First-principles data

Compound	Symmetry	System	Functional	Result	experiment
gamma-MgH2	Pbcn	-	vdW-DF-C09	electron effective mass 0.51 electron masses	-
monoclinic Ca$_2$ScFe$_3$O$_8$	No. 8	-	MACE-MPA-0 (machine-learned potential)	bulk modulus 148 GPa	-
AlBAs2	R3m	-	DFT (r2SCAN)	theoretical band gap 0.9 eV	-
palmierite-type Sr$_3$V$_2$O$_8$	-	+1.5% uniaxial strain along [1-100]	hybrid DFT (HSE06)	theoretical band gap 5.2 eV	unstrained Sr3V2O8 (R-3m): band gap = 3.45 eV (powder, 295 K, UV-visible diffuse reflectance)
trigonal Hf$_2$MoSiC$_4$	No. 156	P3m1 order with 10% unlike pairs	PET-MAD-S 1.6 (machine-learned potential)	volume 14 Å³ per atom	-
N	C2/m	-	DD-RSH-CAM	theoretical smallest direct gap 15.52 eV	N2 (Pa-3): optical gap = 8.5 eV (film, 6 K, VUV absorption)
tetragonal AuHg$_4$	No. 139	on the lattice of AuAg4	vdW-DF3-opt2	density of states within about 0.2 eV of the Fermi level 0.331 states/eV per atom	-
BaPtN	P42/mmc	-	DFT (PBEsol)	density of states within about 0.2 eV of the Fermi level 0.282 states/eV per atom; shear modulus (Hill average) 45.67 GPa; Young's modulus (Hill average) 119.7 GPa; elastic constant C11 272.7 GPa; elastic constant C12 57.09 GPa; elastic constant C13 54.69 GPa	-